CaBe2CS(11-20) surface (No. 156), 6.9 Å film; PBE; ionisation energy 3.49 eV
Li2PdO2(010) surface (No. 71), 7.6 Å film; r2SCAN; ionisation energy 4.22 eV
rock-salt BaSe(110) surface, 9.3 Å film; PBEsol+D3; ionisation energy 3.98 eV [measured: BaSe (cubic, Fm-3m): ionisation energy 4.7 eV (298 K, photoelectric threshold)]
Ba2InBi(110) surface (No. 38), 7.2 Å film; PBE; ionisation energy 2.76 eV
beta-GaS (P63/mmc), sheet, 1 layer; r2SCAN; ionisation energy 6.50 eV [measured: GaS (P63/mmc): ionisation energy 6.5 eV (ultraviolet photoemission in ultrahigh vacuum)]
4H-SiC(10-10) surface, 8.0 Å film, hydrogen-capped; revPBE+D3(BJ); ionisation energy 4.94 eV
B2O3 (No. 167), 2D sheet, 1 layer; SCAN; ionisation energy 7.49 eV
SiO2(010) surface (No. 9), 4.4 Å film; PBEsol; ionisation energy 8.31 eV [measured: SiO2 (amorphous): ionisation energy 9.4 eV]
ordered CdS0.5Se0.5(11-20) surface (No. 160), 6.4 Å film; HSE06@PBE; ionisation energy 6.38 eV
ordered Sn0.5Ge0.5O2(001) surface (No. 14), 4.9 Å film; HSE06@PBE; ionisation energy 8.67 eV
diamond cubic Si (Fd-3m), (111) surface, 6.3 Å film, hydrogen-capped; SCAN; ionisation energy 5.13 eV
InGaAlP3(11-20) surface (No. 156), 5.9 Å film; r2SCAN; ionisation energy 5.70 eV
Rb2CO3(10-11) surface (No. 193), 6.1 Å film; MS2; ionisation energy 3.21 eV
BAs, Al dopant on a B site (Al_B) in a sheet, 1 in 16; PBE; ionisation energy 5.12 eV
SrMg2N2(11-20) surface (No. 164), 3.6 Å film; PBE+D3(BJ); ionisation energy 2.55 eV
AgInTe2 (R3m), (11-20) surface, 4.7 Å film; WC; ionisation energy 5.43 eV
ordered In0.5Ga0.5Se (No. 160), 2D sheet, 1 layer; LDA (remark: doubtful); ionisation energy 6.07 eV
beta-Ag2Te(010) surface (No. 14), 6.6 Å film; r2SCAN+D4; ionisation energy 4.98 eV
In2SeS, sheet; revTPSS (remark: doubtful); ionisation energy 6.19 eV
ordered Mg2Si0.5Ge0.5(11-20) surface (No. 166), 9.0 Å film; PBE; ionisation energy 3.85 eV
Ta2O5(010) surface (No. 65), 6.6 Å film; PBE; ionisation energy 5.61 eV
SnGe3 (P-3m1), (10-10) surface, 7.2 Å film, hydrogen-capped; r2SCAN; ionisation energy 4.54 eV
ordered Sn0.25Si0.75(11-20) surface (No. 156), 10.1 Å film, hydrogen-capped; PBE; ionisation energy 4.58 eV
ordered BiBr0.5Cl2.5, 2D sheet; PBEsol (remark: doubtful); ionisation energy 7.52 eV